With DFT (PBE), we obtain for HfTiO4 (Pc) (+1.2% uniaxial strain along [010]) a unit-cell parameter a of 4.962 Å, a b lattice parameter of 5.044 Å, a unit cell dimension c of 5.344 Å, a density of 7.263 g/cm³, an average distance from each atom to its closest neighbor of 1.926 Å and a smallest first-neighbour distance of oxygen of 1.846 Å. Experiment gives unstrained HfTiO4 (Pbcn) a density of 7.21 g/cm³.
Calculations on Cu3Ni (#221) with DFT (PBE) (remark: doubtful) yield a Fermi-surface average of vF of 4.891 10⁵ m/s.
Calculations on orthorhombic YCrO3 (FM) with DFT (PBE) yield a magnetic moment per atom of 0.60 Bohr magnetons per atom.
Calculations on SrCaSi (#62) (-1% equibiaxial strain in (001)) with PET-MAD-S 1.6 (machine-learned potential) yield an atomic volume of 29.9 Å^3/atom. When unstrained SrCaSi (Pnma) is measured, the volume is 30.63 Å³/atom (diffraction).
Calculations on a 2D slab of Hf2Se3Te with DFT (PBEsol) yield a WF of 4.97 eV.
Calculations on LiRhPtBi (F-43m) with DFT (PBE) yield a heat of formation of -0.23 eV atom⁻¹.
Calculations on NbWMo3 (#42) (-1% equibiaxial strain in (001)) with revPBE yield an electronic DOS in a window of about ±0.2 eV centered on the Fermi energy of 0.515 states/eV per atom and a mean in-plane stress σ∥ (positive = tensile) of -4.175 GPa.
With r2SCAN meta-GGA, we obtain for CdHg5S6 (#1) a calculated VBM–CBM gap of 1.58 eV.
Calculations on LaYCu2Sb4 (P4mm) (-2.4% biaxial strain in the (110) plane) with DFT (PBEsol) yield an electronic DOS in a window of about ±0.2 eV centered on the Fermi energy of 0.306 states/eV per atom and a mean in-plane stress σ∥ (positive = tensile) of -3.941 GPa.
With DFT (PBE), we obtain for LiInSeTe (#24) (+1.5% equibiaxial strain in (001)) a hole conductivity effective mass (directional harmonic mean) of 0.394 m_e, an E_strain of 1.184 meV/atom and a mean in-plane stress σ∥ (positive = tensile) of 0.433 GPa.
With DFT (PBE), we obtain for TiNi2AuZn2 (P4mm) an atomic volume of 13.9 Å^3/atom.
With r2SCAN meta-GGA, we obtain for ScInN2 (#166) (+3% [0001] uniaxial strain, lateral dimensions fixed) a hole conductivity effective mass (directional harmonic mean) of 0.438 m_e, an E_strain of 12.45 meV/atom and an axial stress under uniaxial loading (tensile positive) of 10.94 GPa.